- ordered RuTe0.5S1.5 (space group P2_1): r2SCAN+rVV10 theoretical E_gap 0.35 eV
- Co19Ir5 (space group R-3m): r²SCAN theoretical E_gap 0.00 eV
- KNaCaTaAs3 (space group Pnma): HSE06 theoretical E_gap 1.48 eV
- Ca7H12F2 (space group C2/m): HSE06 theoretical E_gap 2.45 eV
- alpha-lithium gallate: HSE06 theoretical E_gap 5.92 eV; vs measured: LiGaO2 (Pna21): band gap 5.6 eV (powder, optical band gap)
- hexagonal YGaO3 (space group P63cm): an optimally tuned hybrid with spin-orbit coupling theoretical E_gap 5.51 eV
- Rb2BaSiO4 (space group C2/m): LDA theoretical E_gap 3.50 eV
- AgCuAl2S4 (space group I-4): HSE06 theoretical E_gap 3.07 eV
- CaAl2Te4 (space group R-3m): optB88-vdW (remark: without spin-orbit coupling) theoretical E_gap 0.21 eV
- ordered In0.125Al0.875N (space group Cm): HSE06 theoretical E_gap 4.53 eV
- Pt7RhO15F (space group R3): B3LYP theoretical E_gap 0.71 eV
- CdIn2GeN4 (space group I-4), start: HSE06: GW (G0W0 from HSE06) theoretical E_gap 1.27 eV
- Cd2ZnBeS4 (space group Pc): HSE06 theoretical E_gap 3.14 eV
- magnesium sulfide (space group P6_3/mmc): HSE06 theoretical E_gap 4.10 eV
- Cu2As (space group P4/nmm): r²SCAN theoretical E_gap 0.00 eV
- sulvanite-type copper vanadium telluride, start: r²SCAN: GW (G0W0 from r2SCAN) theoretical E_gap 1.17 eV
- Cs8RaTi2O9 (space group P1): HSE06 theoretical E_gap 2.96 eV
- magnesium hafnate (space group R-3): HSE06 theoretical E_gap 6.78 eV
- Ba2LuBO2N2 (space group P4/mmm): r²SCAN theoretical E_gap 2.21 eV
- AgPt2Se3 (space group P-3m1): G0W0 with spin-orbit coupling theoretical E_gap 0.21 eV
- SrMgCdP2 (space group P2_1/c): r²SCAN theoretical E_gap 1.59 eV
- SnGe2S6 (space group Fdd2): HSE06 theoretical E_gap 3.40 eV
- Ba6Mn5Cr2O3(PO4)(P2O7)5 (space group P1): r2SCAN+U theoretical E_gap 0.14 eV
- Sc2Te3 (space group C2/m): GW (G0W0 from r2SCAN) theoretical E_gap 1.07 eV